| Crystal | Symmetry | experimental value | Theory | ΔH$_f$ [eV atom⁻¹] |
|---|---|---|---|---|
| MoNiSr$_2$O$_6$ | I4/m, tetragonal | formation enthalpy = -2418 kJ/mol, or -2.506 eV/atom (powder, 298.15 K, drop solution calorimetry) | r2SCAN+U | -2.50 |
| Cu2MoO5 | C2/m | - | r2SCAN+U | -1.34 |
| PrCrTeO6 | P-31c | - | r2SCAN+U | -2.36 |
| Ni$_{11}$Zn$_2$O$_{13}$ | Immm, orthorhombic | - | r2SCAN+U | -1.29 |
| Tl$_2$Sc$_2$Y$_2$O | I4/mmm, tetragonal | - | HSE06 | -1.27 |
| CuBaTeF | P4/nmm, tetragonal | - | r2SCAN | -2.14 |
| MnYSi | Pnma, orthorhombic | - | r2SCAN | -0.66 |
| Ni$_4$Cu$_3$NdO$_{12}$ | Im$\bar{3}$, cubic | - | r2SCAN | -1.29 |
| Ta$_2$ZnO$_6$ | Imm2, orthorhombic | - | r2SCAN+rVV10 | -2.78 |
| GaMnCuS$_3$ | I$\bar{4}$2d, tetragonal | - | r2SCAN | -0.84 |
| ilmenite-type SnTiO$_3$ | R$\bar{3}$, rhombohedral | - | HSE06+D3 | -2.41 |
| Bi$_2$Rh$_3$S$_2$ | C2/m, monoclinic | - | r2SCAN+rVV10 | -0.43 |
| Hf$_2$Sb$_3$Te | Cm, monoclinic | - | r2SCAN | -0.57 |
| AgHg2GaSe4 | I-42m | - | r2SCAN | -0.40 |
| CuZrSi$_2$ | P4/nmm, tetragonal | - | r2SCAN | -0.54 |
| Co$_5$Ti | Cmmm, orthorhombic | - | r2SCAN | -0.10 |
| AlNa$_2$F$_5$ | Cmcm, orthorhombic | - | r2SCAN | -3.44 |
| InZnSc | P$\bar{6}$2m, hexagonal | - | r2SCAN | -0.41 |
| HfO$_2$ | Pbcn, orthorhombic | HfO2 (monoclinic, P21/c): formation enthalpy = -1144.7 kJ/mol (298 K) | r2SCAN | -3.77 |
| ZnBiCsTe$_3$ | Cmcm, orthorhombic | - | r2SCAN+rVV10 | -0.69 |
| IrRuCa$_2$O$_6$ | C2/m, monoclinic | - | r2SCAN | -1.99 |
| SnAl$_3$La$_2$ | P6/mmm, hexagonal | - | r2SCAN | -0.63 |
| BaTe$_3$ | P$\bar{4}$2$_1$m, tetragonal | - | HSEsol | -1.05 |
| Ti$_4$MgO$_8$ | F$\bar{4}$3m, cubic | - | PBEsol | -3.00 |
| Ga2GeTe | I-42d | - | PBEsol | -0.16 |
| TmTaB4 | P6/mmm | - | r2SCAN | -0.86 |
| PtSnSe | P213 | - | r2SCAN | -0.63 |
| CdGeAsP | I2$_1$2$_1$2$_1$, orthorhombic | - | r2SCAN | -0.16 |
| K2BaCdP2 | Pmc21 | - | r2SCAN | -0.71 |
| Ga2O3 | Cmc21 | Ga2O3 (C2/m): formation enthalpy = -259.9 kcal/mol (298 K) | r2SCAN | -1.99 |
| Li6Cd3Tl | P21/m | - | r2SCAN | -0.24 |
| Ni$_3$Hf$_3$Sb$_4$ | I$\bar{4}$3d, cubic | - | PBEsol | -0.63 |